DFT results

Pb4GeSe2Te3 (R3m)
functional: r2SCAN
effective mass of electrons: 0.15 m₀

ZrTiN2O (Fmm2)
functional: PBEsol
remark: doubtful: it relaxed to a cell whose proportions differ from the given one's by over 8%
average electronic part of the relative permittivity: 7.366
mean long-wavelength refractive index: 2.714

MgHgZn2Te4 (I-42m)
functional: PBEsol
direction-averaged hole mass mh (harmonic mean): 0.190 m₀
G_VRH: 17.10 GPa
VRH Young's modulus: 45.42 GPa
C11: 56.99 GPa
C12: 36.25 GPa
C13: 37.01 GPa

BaBiBS4 (C2/m)
functional: HSE06
calculated E_gap: 2.80 eV
experimental value: band gap = 2.34 eV (experimental value quoted from Geng et al.)